Calculations on TaTiZnSi [Fmmm, #69] with PBEsol yield a volume per atom of 14.8 Å3/atom.

With PET-OMat-S (machine-learned potential), we obtain for MoAl5 [P6_322, #182] a volume per atom of 15.4 Å3/atom. In the lab, it shows a volume of 15.43 Å³/atom (diffraction).

With PBEsol+D3, we obtain for the neutral point defect V_{Al} in Ga2AlPSb2 [P3m1, #156] (24-atom cell) a N(E) within ~0.4 eV of E_F of 0.307 states/eV per atom.

Calculations on CsNC(010) [Amm2, #38] (8.6 Å film) with r2SCAN+D4 yield an E_vac − E_CBM of 0.97 eV.

Calculations on Cs3HF2 [Immm, #71] with r²SCAN yield an a of 4.310 angstrom, a b of 6.108 angstrom, a c-axis lattice parameter of 12.99 angstrom, a mass density of 4.250 g/cm^3, an average distance from each atom to its closest neighbor of 3.013 angstrom and a minimum interatomic distance of 2.994 angstrom.

With LDA, we obtain for a sheet of CrTaTe4 [Pmn21] (1 layer) a N(E) within ~0.2 eV of E_F of 0.321 states/eV per atom, a spin polarisation in the vicinity of the Fermi level of -29.76 % and a maximum site-projected spin moment of 2.878 μB.

With PBE+D3(BJ), we obtain for an atomically thin sheet of CdTeMoO6 [P-42_1m, #113] (1 layer) an electron band mass of 1.11 m₀.

With PBEsol, we obtain for TaW3 [Cmmm, #65] (remark: without LO-TO splitting) an ω_max(Γ) of 214 cm⁻¹.

With PBE, we obtain for orthorhombic TiNiSi(001) [Pnma, #62] (10.5 Å film) a surface energy σ of 2.60 J m-2.

With PBEsol, we obtain for the (100) surface of Fe2SeTe [Pmmn] (3.9 Å film) (remark: doubtful) a N(E) within ~0.2 eV of E_F of 1.088 states/eV per atom.

Calculations on the (010) surface of B2NAs [Cm] (5.6 Å film) with PBE yield an ionization potential (IP) of 5.42 eV.

With LDA, we obtain for the point defect Zn_{Al} in AlCl3 [C2/m, #12] (under -1.5% of biaxial strain in the (001) plane, 25% Zn) a total magnetic moment per cell of 0.966 μB and a maximum site-projected spin moment of 0.108 μB.

With PBEsol, we obtain for alpha-Ga2O3(10-11) (8.3 Å film) a surface energy σ of 1.44 J m-2.

With LDA, we obtain for Lu3AlO6 [R-3, #148] an electron band mass of 0.41 m₀.

Calculations on In2Bi(11-20) [P6_3/mmc, #194] (8.1 Å film) with PW91 yield a work function φ of 3.65 eV.

With PBEsol, we obtain for Ta3In5 [Im-3m, #229] a N(E) within ~0.4 eV of E_F of 0.841 states/eV per atom.